Calculated properties

LiAlS2 (R32) was studied in r2SCAN meta-GGA, where its electronic dielectric permittivity ε_el (r2SCAN meta-GGA) equals 3.33.
Ni5PtZn2 (P-4m2) was studied in r2SCAN meta-GGA, where its mass per unit volume equals 10.94 g cm⁻³, its decomposition energy ΔE_d (compound minus competing phases) equals 43 meV atom⁻¹, its cohesive energy E_c equals 4.16 eV atom⁻¹ and its density of states at the Fermi energy equals 0.73 per eV per atom.
Experiment gives BiCdO2I (alloy, I4/mmm) a band gap of 2.52 eV (nanostructure, optical absorption edge). BiCdO2I (C2/m) was studied in r2SCAN+rVV10, where its theoretical minimum direct energy gap equals 2.26 eV.
Pb2HfTiO6 (R3m) was studied in DD-r2SCANH with spin-orbit coupling, where its theoretical bandgap equals 4.11 eV.
Mg2GeSe4 (I-4) was studied in HSEsol, where its enthalpy of formation equals -0.91 eV atom⁻¹.
YAu2Ge2 (P4/nmm) was studied in r2SCAN meta-GGA, where its volume equals 20.0 Å³/atom.
Within r2SCAN+rVV10, CaLaAs (P4/nmm) is found to have a magnetic moment per atom of 0.00 μ_B/atom.
Hf2NF2 (P-3m1) was studied in the learned potential PET-MAD, at its own relaxed structure and not DFT's, where its mean atomic volume of the MLFF-optimized structure equals 13.37 Å³/atom, its MLFF-predicted E_form after MLFF relaxation equals -2.540 eV atom⁻¹ and its machine-learned force field energy above the hull of competing phases at MLFF-optimised geometries equals 291 meV atom⁻¹.
Within r2SCAN meta-GGA, Li2UF7 (R3m) (remark: the magnetic order is undecided) is found to have a magnetic moment per atom of 0.10 μ_B/atom.
Within an optimally tuned hybrid (PBE-based), RhNbO4 (I4_1md) is found to have a tuned short-range Hartree–Fock exchange fraction of 13.7 % and a mean-square spread of the Wannier orbital chosen for optimal tuning of 1.21 Å².
Li2Ti6O13 (C2/m) was studied in r2SCAN meta-GGA, where its magnetic moment per atom equals 0.00 μ_B/atom.
Within r2SCAN meta-GGA, CoVO3 (P-1) is found to have a mass per unit volume of 5.33 g cm⁻³ and a decomposition energy ΔE_d (compound minus competing phases) of 17 meV atom⁻¹.